FeNiSi (space group Cmcm)
functional: PET-OMat-S (machine-learned potential)
remark: not the ground state
formation energy from the elements: -0.29 eV per atom

EuGe2 (space group No. 191)
functional: DFT-PBE
formation energy from the elements: -0.53 eV per atom

ordered W0.5Mo0.5Te2, ultrathin sheet
functional: DFT-PBE
formation energy from the elements: -0.14 eV per atom

CaGe2 (space group No. 164)
functional: PET-OMAD-S (machine-learned potential)
formation energy from the elements: -0.51 eV per atom

AuNi3Sn4 (space group No. 10)
functional: PET-OMat-S (machine-learned potential)
formation energy from the elements: -0.23 eV per atom

Sn2NBr (space group Pmn21), sheet, 1 layer
functional: PBE+D3(BJ)
formation energy from the elements: -0.23 eV per atom

VW2NbS8 (space group Pmm2)
functional: DFT-PBE
remark: doubtful: it includes the strain energy of another functional's geometry
formation energy from the elements: -0.94 eV per atom

TaWN2 (space group No. 156)
functional: DFT-PBEsol
formation energy from the elements: -0.51 eV per atom

Li3PSe4 (space group No. 121)
functional: DFT-PBE
formation energy from the elements: -0.77 eV per atom

Bh CoPt
functional: DFT-r2SCAN
formation energy from the elements: -0.06 eV per atom
expt.: CoPt (P4/mmm): formation enthalpy -25 kJ/mol (thermochemical compilation)

Ba3In2O6 (space group No. 139)
functional: DFT-PBEsol
formation energy from the elements: -2.24 eV per atom

Pt5Pd2NiSi8 (space group No. 6)
functional: DFT-r2SCAN
formation energy from the elements: -0.63 eV per atom

TaW2 (space group No. 69)
functional: DFT-PBE
remark: doubtful: it includes the strain energy of another functional's geometry
formation energy from the elements: -0.05 eV per atom

CoNiRu (space group No. 44)
functional: PET-OMat-S (machine-learned potential)
formation energy from the elements: 0.12 eV per atom

TiZrPTe2 (space group C2/m)
functional: SevenNet-l3i5 (machine-learned potential)
remark: doubtful: it includes the strain energy of another functional's geometry
formation energy from the elements: -1.00 eV per atom

HfVN2 (space group P-6m2)
functional: DFT-PBEsol
remark: doubtful: it includes the strain energy of another functional's geometry
formation energy from the elements: -1.54 eV per atom